Computed values

Within r2SCAN, PdFeO2 (R-3m) (remark: doubtful: the cell may not be fully relaxed) is found to have a volume per atom of 10.8 Å³/atom.
ZrV2N (P4/nmm) was studied in HSE12s, where its volume per atom equals 12.8 Å³/atom.
Within HSE06, Sr2Ca2SiGe (#115) is found to have a calculated E_gap of 0.87 eV.
Within r2SCAN, L12 Pt3Y (#221) is found to have a volume per atom of 17.2 Å³/atom. In experiments on Pt3Y (Pm-3m), the volume is 16.93 Å³/atom (diffraction).
Fe3RuTi4 (#139) (external pressure of 6 GPa) was studied in PBEsol (remark: doubtful: the average over energy may be far from the value at the Fermi level itself, and can even change the other way), where its density of states N(E) averaged over approximately E_F ± 0.4 eV equals 0.449 states/eV per atom.
Within OFR2, Au5MnSb (#123) is found to have a density of states N(E) averaged over approximately E_F ± 0.2 eV of 0.411 states/eV per atom, a spin polarization near the Fermi level of -15.30 % and a maximum local spin moment of 4.155 Bohr magnetons.
MgBa2SeO6 (#225) was studied in OFR2, where its lowest photon energy hν with α ≥ 10 μm⁻¹ equals 5.623 eV, its spectral reflectance at 589 nm equals 14.54 %, its refractive index at a wavelength of 589 nm equals 2.208, its Im(ñ) at 589 nm equals 0.209, its refractive index at a wavelength of 193 nm equals 2.432 and its Im(ñ) at 193 nm equals 0.426.
NiPtZr2Si4 (#36) (Cmc21 configuration, 100% heteroatomic pairs) was studied in PBEsol, where its density of states N(E) averaged over approximately E_F ± 0.4 eV equals 0.501 states/eV per atom and its ΔE relative to the Pm configuration equals -7.424 meV/atom.
Within PBEsol, Pt2UGe2 (#139) is found to have a density of states N(E) averaged over approximately E_F ± 0.4 eV of 1.611 states/eV per atom and a maximum local spin moment of 2.131 Bohr magnetons.
Within PBEsol+DMFT, vanadium digermanide (#180) ((11-20) plane strained biaxially by +1.2%) is found to have a largest local d moment surviving at long times in the paramagnet of 0.337 Bohr magnetons, a maximum equal-time d-shell moment of 1.926 Bohr magnetons and a QP mass enhancement of 1.322.
Within r2SCAN, BaCaN4 (C2) (+3% shear strain between [001] and [010]) is found to have an average distance from each atom to its closest neighbor of 1.643 Å, a min. Ba–1NN distance of 2.590 Å and a maximum first-shell Ba–neighbour separation r_max of 3.039 Å.
Within MACE-MPA-0 (machine-learned potential), WZrCSi (#160) (remark: without LO-TO splitting) is found to have a highest Γ-point phonon frequency of 421 cm-1.